Computed values

* Bi2CdS4 in I-42d: PBE volume per atom 27.1 Å^3/atom
* Al5 N6 Y1 in C2/m: MACE-MPA-0 (machine-learned potential) volume per atom 9.6 Å^3/atom
* half-Heusler yttrium platinum antimonide: r2SCAN volume per atom 23.8 Å^3/atom; vs measured: volume 23.05 Å³/atom (diffraction)
* As1 Hg1 K1 in P6_3/mmc: PBEsol volume per atom 29.4 Å^3/atom; vs measured: volume 29.24 Å³/atom (diffraction)